DFT results

PET-OMat-S (machine-learned potential) predicts that HfTiO4 [Pc] (-2.4% biaxial strain in the (001) plane) has an energy relative to the unstrained cell of 13.57 meV/atom and a mean in-plane stress, positive in tension of -8.477 GPa.

rev-vdW-DF2 gives La2CoNi [R3m] (at 4 gigapascals) a volume of 23.1 Å³/atom.

SevenNet-0 (machine-learned potential) predicts that Zr3NbO8 [R-3m] has a bulk modulus of 218 GPa.

WC gives Ta2NbCrV2C4 [Pm] a net magnetic moment of 0.00 μB/atom.

HSE06@PBE gives Ba2CaMoO6 [Fm-3m] a calculated smallest direct gap of 4.009 eV.

PET-OMat-S (machine-learned potential) predicts that Ru3NiSi8 [Cmmm] has a formation energy of -0.32 eV/atom.

HSE06@PBE gives ordered Ga0.75Al0.25N [P-43m] a calculated band gap of 3.65 eV. When Ga0.75Al0.25N (alloy, amorphous) is measured, the optical gap is 4.1 eV (film, from transmission cutoff near 300 nm, UV-visible transmission).

CHGNet 0.3.0+D3(BJ) (machine-learned potential) predicts that LiAsF6 [R-3] (+2% biaxial strain in the (10-10) plane) has a volume of 12.0 Å³/atom.

PET-OMAD-S (machine-learned potential) gives ordered Hf0.25Ti0.75 [P4/mmm] (+2.25% [110]/[001] shear strain) a lowest optical phonon at the zone centre (negative if imaginary) of 99.55 cm⁻¹.

PET-OMat-S (machine-learned potential) gives YIn3Si2 [P6/mmm] a lowest optical phonon at the zone centre (negative if imaginary) of -45.68 cm⁻¹.

MEAM (force field) predicts that FeCo4 [C2/m] (+3% uniaxial deformation along [100], cell otherwise fixed) has an energy relative to the unstrained cell of 11.70 meV/atom and a uniaxial stress, positive in tension of 10.14 GPa.

GGA-PBEsol gives FeCoPtNi [Pmmm] a net magnetic moment of 1.39 μB/atom. Experimentally, Fe0.25Co0.25Ni0.25Pt0.25 (alloy, Fm-3m) has a saturation moment per atom of 1.456 μB (50 K, isothermal magnetization curve).